Calculated properties

Sn₂Ge₂STe₃ (R3m, #160), +3% biaxial (0001) strain at constant perpendicular cell length by LDA -> strain energy 17.22 meV per atom, avg. in-plane stress (+ = tension) 3.255 GPa
MgSbSe2I (C2/m), -1.6% uniaxial strain along [100] by MACE-MPA-0 (machine-learned potential) -> strain energy 0.769 meV per atom, uniaxial stress (+ tensile, − compressive) -0.535 GPa
Mg₃Nb₂ (R-3m, #166) by r²SCAN+SOC -> electronic density of states near the Fermi level (within about 0.2 eV) 0.731 states/eV per atom
VRe (Pm-3m) by BEEF-vdW -> electronic density of states near the Fermi level (within about 0.2 eV) 0.489 states/eV per atom, mean carrier speed at the Fermi energy 5.078 10⁵ m/s, polarization-averaged intraband plasma energy 5.480 eV, orientation-averaged ρλ product 9.884 10⁻¹⁶ Ω m²
Ti₄Nb₄SeS₃ (I4mm, #107) by rVV10 -> volume per atom 17.9 Å³/atom
VTaC (P2₁/m, #11), cell parameters taken from TiTaC by vdW-DF2 -> electronic density of states near the Fermi level (within about 0.2 eV) 0.503 states/eV per atom
HfSSe (Pnma) by r2SCAN -> K_0 83 GPa
CuAgSn (P4/nmm, #129) by PBEsol -> K_0 85 GPa
Cu₂AsTe (P-6m2, #187) by PBEsol -> lowest zone-center optical phonon frequency (negative if imaginary) 96.06 1/cm, phonon-limited in-plane resistivity ρ_ab at 300 K 16.61 uOhm cm, phonon contribution to the c-axis resistivity at 300 K 13.40 uOhm cm, electron-phonon coupling parameter 0.731, 300 K electron mean free path 5.846 nm
TiW (Imma, #74) by HSE06 -> E_form 0.03 eV atom⁻¹
HgCdC4N4S4 (I-4), -1.5% uniaxial strain along [100] by HSE06 -> computed band gap 3.63 eV; vs experiment: unstrained HgCdC4N4S4 (I-4): band gap = 3.27 eV
B₃NP₂ (Imm2, #44), uniaxial strain ε = +1.5% along [010] by HSE06 -> computed minimum vertical band gap 1.980 eV
Al4NAs3 (Amm2) by r2SCAN -> electronic density of states near the Fermi level (within about 0.2 eV) 0.071 states/eV per atom
La2SbS (C2/m) by HSE06 -> volume per atom 30.4 Å³/atom
Sr₆STeSe₄ (C2/m, #12), cell parameters taken from Ba₆STeSe₄ by SCAN -> computed band gap 2.78 eV
Ti2SSe3 (Pm) by r²SCAN+D3(BJ) -> E_form -1.38 eV atom⁻¹
orthorhombic NiGe (Pnma, #62) by PET-OMat-S (machine-learned potential) -> volume per atom 13.6 Å³/atom; vs experiment: volume = 13.40 Å³/atom (diffraction)
Y₆Sb₃Te₂Se (C2/m, #12) by MACE-MPA-0 (machine-learned potential) -> volume per atom 28.8 Å³/atom
Zr₄PdAg (Cmmm, #65) by r2SCAN -> volume per atom 20.7 Å³/atom
CsTlCu2Br3Cl (P1), -2.4% biaxial strain in the (001) plane by r2SCAN (remark: without LO-TO splitting) -> highest optical phonon frequency at Γ 353 1/cm
LaRu₂Zn₃ (P6/mmm, #191) by r2SCAN -> crystallographic density D_x 8.685 g/cm³, average nearest-neighbour interatomic distance 2.690 Å, lattice constant a 5.276 Å, c 4.261 Å, average distance from the Ru site to its 6 nearest neighbors 2.619 Å
K₂TeBr₆ (I4/m, #87) by HSE06 -> computed minimum vertical band gap 3.131 eV
Sn3Se4Te2 (P-3m1) by r²SCAN+rVV10 (remark: without LO-TO splitting) -> highest optical phonon frequency at Γ 243 1/cm
Mg3AlGaO6 (R3m) by PBEsol -> effective mass of electrons 0.33 m_0